Computed values

## Cu2CdGeTe4 (space group I-42m)
HSE06 results
volume: 28.9 Å³ per atom

## tin (space group Fmmm)
BEEF-vdW results
volume: 28.8 Å³ per atom
measured: Sn (I41/amd): volume = 27.05 Å³/atom (diffraction)